{"formula": "CrFeAs", "sg": "P-62m", "measured": "ordered moment = 1.11 μB (single crystal, for Cr, 2.5 K, single-crystal neutron diffraction)", "xc": "LDA", "remark": "not the ground state", "density of states within about 0.2 eV of the Fermi level [states/eV per atom]": 1.161, "spin polarisation near the Fermi level [%]": 32.26, "largest spin moment on one atom [μB]": 2.416}